Computed values

| Crystal | Space group | Case | Theory | Result | experiment |
|---|---|---|---|---|---|
| SrBi2O6 | P-31m | single point on the r2SCAN geometry | B3LYP | calculated smallest direct band-gap energy Eg,dir 3.17 eV | - |
| L12 ScAl3 | - | - | SCAN | formation energy -0.47 eV/atom | formation enthalpy -174 kJ/mol (L12 ordered cubic, 300 K) |